Simulation summary

GGA-PBE gives an isolated sheet of orthorhombic tin(II) selenide (space group Pnma, no. 62) (1L) an electron affinity χ of 3.41 eV. In experiments on SnSe (orthorhombic (GeS-type, Pnma)), the electron affinity is 4.03 eV ((100) face, photoemission plus optical absorption).
MS2 predicts that fluorine replacing oxygen (FO) (site 3 of 4) in LaB2O4Cl (space group P-1, no. 2) (sublattice concentration 1/16) has a net spin magnetisation per cell of 1 Bohr magnetons and a largest single-site spin moment (m_max) of 0.365 Bohr magnetons.
GGA-PBEsol predicts that a neutral missing aluminum atom (VAl) in scandium orthoaluminate (space group R3c, no. 161) (40-atom supercell) has a theoretical largest gap near EF of 4.452 eV and a theoretical ε(lowest unoccupied) − ε(highest occupied) of 0.043 eV.
PBE+D3(BJ) gives SnPb3I8 (space group P-3m1, no. 164) a relative permittivity εr (electronic contribution, averaged over directions) of 6.454 and a polarization-averaged long-wavelength refractive index of 2.541.